DFT results

| Compound | Space group | Case | expt. | Method | Remark | Result |
|---|---|---|---|---|---|---|
| trigonal Bi6PoTe2 | P-3m1 | - | - | r²SCAN+D4 | - | volume per atom 34.9 A^3/atom |
| cubic LiNb6Ir(221) surface | Pm-3 | - | - | DFT-r2SCAN | - | E_surf 2.40 J m⁻² |
| trigonal K8LiTe | P3m1 | - | - | DFT-r2SCAN | - | G-modulus 2 GPa; Young's modulus E 6 GPa |
| tetragonal Bi4Ta6Nb12O13 | P4/mmm | - | - | DFT-r2SCAN | - | calculated electronic band gap 0.00 eV |
| monoclinic CdZnAs4(001) surface | Pc | - | - | DFT-r2SCAN | - | E_surf 0.39 J m⁻² |
| 1T-NbSe2 | P-3m1 | - | NbSe2 (P63/mmc): plasma energy = 2.71 eV (in the basal plane, conductivity sum rule to 8) | r²SCAN+rVV10, from the Fermi surface | - | average plasma frequency 4.13 eV |
| hexagonal SrHg3Ti4O12 | P6_3/mcm | - | - | DFT-r2SCAN | - | E_f -2.40 eV/atom |
| orthorhombic YNbB4(110) surface | Pbam | - | - | DFT-r2SCAN | - | E_surf 2.55 J m⁻² |
| monoclinic TiNb3Te3I5 | Cm | - | - | DFT-HSE06 | - | calculated lowest direct bandgap 1.18 eV |
| tetragonal InGa2P3 | I-4m2 | temperature: 300 | - | r²SCAN+rVV10 | - | c-axis phonon thermal conductivity κph at T = 300 K (Boltzmann transport equation, r²SCAN meta-GGA) 34.59 W/(m·K) |
| rhombohedral BaMg4SnSb2(0001) surface | R-3m | - | - | DFT-r2SCAN | - | E_surf 0.55 J m⁻² |
| orthorhombic HgZn2 | Cmcm | - | - | r²SCAN+rVV10 | - | unscreened plasma frequency along a 7.58 eV; b-axis plasma energy ħω_p 7.57 eV; ωp,c 7.25 eV; ωp (maximum over directions) 7.58 eV |
| tolbachite (CuCl2) | C2/m | - | - | r²SCAN+rVV10 | - | G-modulus 12 GPa; Young's modulus E 32 GPa |
| CaCo2Si2 | I4/mmm | (103) surface, no spin | - | DFT-PBEsol | - | E_surf 1.69 J m⁻² |
| rhombohedral GeSbTe3 | R-3 | - | - | HSE06+D3 | - | calculated lowest direct bandgap 0.38 eV; calculated density 6.33 g/cm3; energy relative to competing phases 8 meV atom⁻¹ |
| Mo2B | I4/m | - | - | linear response in PBEsol | - | electron-phonon coupling constant λ 0.77 |
| monoclinic AgTe7 | C2 | - | - | r²SCAN+rVV10 | - | G-modulus 15 GPa; Young's modulus E 38 GPa |
| Zr2CuSb3 | P-4m2 | - | - | DFT-r2SCAN | - | E_f -0.53 eV/atom |
| Ti9Ge7 | I-42m | - | - | DFT-r2SCAN | - | min. plasma freq. over all directions 1.47 eV; ωp (maximum over directions) 2.77 eV; unscreened plasma frequency along a 1.47 eV; b-axis plasma energy ħω_p 1.47 eV; ωp,c 2.77 eV; √⟨v_F²⟩ 2.65 10⁵ m/s |
| tetragonal BaGe2Te5 | I-42d | - | - | r²SCAN+rVV10 | - | volume per atom 37.1 A^3/atom |
| CuBe4O5 | P-4m2 | - | - | r²SCAN+U | without LO-TO splitting | highest-frequency Γ mode without LO–TO splitting 1078 cm⁻¹ |
| orthorhombic SbOF | P2_12_12_1 | - | - | DFT-HSE06 | - | calculated lowest direct bandgap 4.85 eV |
| CaAuTiNbO6 | R3 | - | - | DFT-r2SCAN | - | calculated density 6.57 g/cm3; energy relative to competing phases 224 meV atom⁻¹; E_coh per atom 5.94 eV/atom |
| monoclinic TlBaMg3V3O12 | C2/c | temperature: 300 | - | DFT-HSE06 | - | largest principal value of the lattice thermal conductivity tensor at 300 K (HSE06) 1.62 W/(m·K); isotropic average of κl at 300 K in the absence of isotopic disorder (HSE06 Boltzmann transport calculation) 1.31 W/(m·K); HSE06-BTE ratio of four-phonon to total scattering for heat-conducting modes at T = 300 K 12.7 %; phonon mean-free-path at a normalised accumulated thermal conductivity of 0.5 at 300 K (Peierls–Boltzmann equation, HSE06) 3.9 nm; lattice thermal conductivity along the a axis at 300 K from the Boltzmann transport equation with HSE06 1.24 W/(m·K); HSE06-BTE κl ∥ b at 300 K 1.07 W/(m·K) |